InCl (Cmcm) / DFT-r2SCAN / volume per atom: 29.5 Å³/atom [observed: InCl (P213): volume = 29.56 Å³/atom (diffraction)]
Bi$_{12}$MoO$_{20}$ (I23) / r2SCAN+rVV10 / max. atomic moment: 0.78 μ_B / saturation magnetization: 0.00 T / energy change from FM to the most stable non-FM ordering: -6 meV per magnetic atom
Co3Ni2Ga (C2/m), (22-1) surface / DFT-r2SCAN / surface energy σ: 1.92 J m-2
InHf$_{3}$N$_{2}$ (P6$_{3}$/mmc) / DFT-r2SCAN / γ (most stable face and termination, N-rich limit): 1.51 J m-2 / Φ (lowest-energy face, lowest-energy termination, N-rich limit): 4.23 eV
Ag$_{2}$MgSnSe$_{4}$ (I$\bar{4}$) / r2SCAN+rVV10 / bulk modulus B: 51 GPa
Cu$_{2}$BeGeSe$_{4}$ (I$\bar{4}$2m) / HSE06 with spin-orbit coupling / minimum direct gap minus fundamental gap from HSE06 with spin-orbit coupling: 0.08 eV / SOC-induced band gap narrowing (HSE06): 0.08 eV
breithauptite (NiSb) (P6$_{3}$/mmc), (21$\bar{3}$1) surface, spin polarisation off / DFT-PBEsol / E$_{vac}$ − E$_{F}$: 4.58 eV
SrAcAlTiO$_{6}$ (F$\bar{4}$3m) / DFT-r2SCAN / modulus of elasticity in shear: 123 GPa / E-modulus: 305 GPa
WO3 (P-421m) / r2SCAN+U / ΔE$_{f}$: -2.19 eV atom⁻¹ [observed: WO3 (P21/c): formation enthalpy = -842.9 kJ/mol, or -2.184 eV/atom]
Sc$_{10}$C$_{3}$O$_{8}$ (R$\bar{3}$m) / DFT-r2SCAN / bulk modulus B: 168 GPa
NaNbB$_{2}$O$_{6}$ (Cmc2$_{1}$) / DFT-r2SCAN / total magnetic moment per atom: 0.00 μB per atom
IrSiP (111) (Pmn2$_{1}$) / DFT-r2SCAN (remark: may be polar) / surface energy σ: 1.71 J m-2
NaCu$_{2}$Sn (R$\bar{3}$m) / r2SCAN+rVV10 / ΔE$_{f}$: -0.02 eV atom⁻¹
CsGa$_{3}$Te$_{4}$ (P2/m) / r2SCAN+rVV10 / total magnetic moment per atom: 0.00 μB per atom
Li$_{2}$HfCl$_{6}$ (P$\bar{3}$1m) / r2SCAN+rVV10 / mass density: 3.54 g/cm^3 / energy above the convex hull of competing phases: 27 meV atom⁻¹ / E$_{coh}$ per atom: 4.13 eV atom⁻¹
Ta$_{2}$Mo$_{16}$H$_{3}$Te$_{24}$ (P$\bar{1}$) / DFT-r2SCAN / bulk modulus B: 37 GPa
ZnBe$_{2}$Se$_{3}$ (Cc) / DFT-r2SCAN / optical dielectric constant calculated with r2SCAN: 5.86
Al$_{2}$Se$_{3}$ (Imm2) / DFT-r2SCAN / modulus of elasticity in shear: 21 GPa / E-modulus: 53 GPa
NbAs (I41md), (114) surface / r2SCAN+rVV10 / surface energy σ: 2.39 J m-2
RbMnCoAs$_{2}$ (I$\bar{4}$m2) / DFT-r2SCAN / ΔE$_{f}$: -0.47 eV atom⁻¹
TlCu6Pd25S14 (Cm) / DFT-r2SCAN / volume per atom: 15.7 Å³/atom
HfMo6S14I4Br2Cl6 (C2/m) / r2SCAN+D4 / bulk modulus B: 22 GPa
LaAl$_{3}$ (110) (Cmcm) / DFT-r2SCAN / E$_{vac}$ − E$_{F}$: 3.01 eV
Zn$_{16}$Sn$_{15}$TeO$_{48}$ (P1) / r2SCANh / calculated E$_{gap}$ with SO coupling: 1.68 eV / mass density: 6.89 g/cm^3 / energy above the convex hull of competing phases: 50 meV atom⁻¹